{"formula": "cobalt monoaluminide", "sg": "R-3m", "case": "(0001)-plane biaxial strain: -0.5%", "xc": "MEAM (force field)", "volume [Å³/atom]": 13.2}
{"formula": "Pb2NbSnO6", "sg": "P4mm", "xc": "MACE-MPA-0 (machine-learned potential)", "remark": "doubtful: it relaxed to a cell whose proportions differ from the given one's by over 8%", "volume [Å³/atom]": 15.6}
{"formula": "AlAu2Li4Pb", "sg": "R3m", "xc": "PBEsol", "volume [Å³/atom]": 16.4}
{"formula": "monoclinic WO3", "sg": "P21/c", "case": "+2% biaxial strain in the (001) plane", "measured": "unstrained WO3 (P21/c): volume = 13.22 Å³/atom (diffraction)", "xc": "PBEsol", "volume [Å³/atom]": 13.9}
{"formula": "SnGeSi10", "sg": "Cm", "xc": "r2SCAN", "volume [Å³/atom]": 21.3}
{"formula": "Co3La7", "sg": "P63mc", "xc": "MACE-MPA-0 (machine-learned potential)", "volume [Å³/atom]": 27.8}
{"formula": "HfSi4Ti2Zr", "sg": "Pmmm", "case": "under 3 GPa", "xc": "PBEsol", "volume [Å³/atom]": 15.4}
{"formula": "Al3As4In", "sg": "Cm", "case": "+1% uniaxial deformation along [001]", "xc": "PBEsol", "volume [Å³/atom]": 24.2}
{"formula": "rock-salt zirconium(III) nitride", "measured": "volume = 11.99 Å³/atom (diffraction)", "xc": "PBE+rVV10L", "volume [Å³/atom]": 12.1}
{"formula": "cubic rubidium trifluorocadmate", "sg": "Pm-3m", "xc": "PBEsol", "volume [Å³/atom]": 17.2}
{"formula": "IrNi3Si4", "sg": "Pm", "case": "+0.75% biaxial strain in the (010) plane", "xc": "GFN1-xTB (tight binding)", "remark": "doubtful: it relaxed to a cell whose proportions differ from the given one's by over 8%", "volume [Å³/atom]": 14.3}
{"formula": "Ir2Hg2O7", "sg": "Fd-3m", "xc": "PBE", "volume [Å³/atom]": 12.5}
{"formula": "Pb2SSe", "sg": "C2/m", "xc": "PBEsol", "volume [Å³/atom]": 26.9}
{"formula": "MgO2Zn", "sg": "Pmn21", "xc": "PET-OMat-S (machine-learned potential)", "volume [Å³/atom]": 12.3}
{"formula": "C3Ge2", "sg": "R3m", "xc": "rVV10", "volume [Å³/atom]": 11.7}
{"formula": "Ba2NbO6Ru", "sg": "Fm-3m", "xc": "SevenNet-l3i5 (machine-learned potential)", "volume [Å³/atom]": 13.9}
{"formula": "AlB5As6", "sg": "Amm2", "xc": "rev-vdW-DF2", "volume [Å³/atom]": 19.4}
{"formula": "potassium aluminium tetrafluoride", "sg": "I-4m2", "measured": "KAlF4 (P4/mbm): volume = 13.04 Å³/atom (diffraction)", "xc": "PET-MAD-S 1.6 (machine-learned potential)", "volume [Å³/atom]": 15.3}
{"formula": "Au3In5SbSn3", "sg": "Amm2", "case": "(001)-plane biaxial strain: -0.75%", "xc": "MACE-MPA-0 (machine-learned potential)", "volume [Å³/atom]": 27.0}
{"formula": "magnesium monoxide", "sg": "P42/mnm", "measured": "MgO (Fm-3m): volume = 9.44 Å³/atom (diffraction)", "xc": "PET-MAD-S 1.6 (machine-learned potential)", "volume [Å³/atom]": 12.4}
{"formula": "Cl2Cu2O4Zn3", "sg": "I4/mmm", "xc": "r2SCAN+D3(BJ)", "volume [Å³/atom]": 11.9}
{"formula": "Fe5Co4Ni", "sg": "P4/mmm", "xc": "EAM (force field)", "volume [Å³/atom]": 11.4}
{"formula": "SSe3W2", "sg": "C2/m", "case": "(100)-plane biaxial strain: +1%", "xc": "PBE+D3(BJ)", "volume [Å³/atom]": 19.5}
{"formula": "Sb4SeTe5", "sg": "P1", "xc": "r2SCAN+D3(BJ)", "volume [Å³/atom]": 31.8}
{"formula": "BN", "sg": "P-6m2", "measured": "BN (F-43m): volume = 5.91 Å³/atom (diffraction)", "xc": "rVV10", "volume [Å³/atom]": 9.1}
{"formula": "CaCd2S3", "sg": "Cmmm", "xc": "PBE+D3", "volume [Å³/atom]": 24.4}
{"formula": "N2OTi2", "sg": "Cmc21", "xc": "MACE-MPA-0+D3(BJ) (machine-learned potential)", "volume [Å³/atom]": 16.0}
{"formula": "CuAu-type copper indium disulfide", "measured": "CuInS2 (I-42d): volume = 21.22 Å³/atom (diffraction)", "xc": "PBE", "volume [Å³/atom]": 21.8}
{"formula": "AlAs2Ga3P2", "sg": "Cm", "case": "+0.75% uniaxial deformation along [001]", "xc": "GFN1-xTB (tight binding)", "volume [Å³/atom]": 22.8}
{"formula": "O8PVY2", "sg": "I-4m2", "case": "(001)-plane biaxial strain: -3%", "xc": "PBEsol", "volume [Å³/atom]": 12.0}
{"formula": "PdAg3Cu2Sn2", "sg": "Pm", "case": "-1% biaxial strain in the (100) plane", "xc": "PBEsol", "volume [Å³/atom]": 16.2}
{"formula": "CuMnP", "sg": "P4/nmm", "case": "-1.2% uniaxial deformation along [100]", "xc": "PBE", "volume [Å³/atom]": 12.4}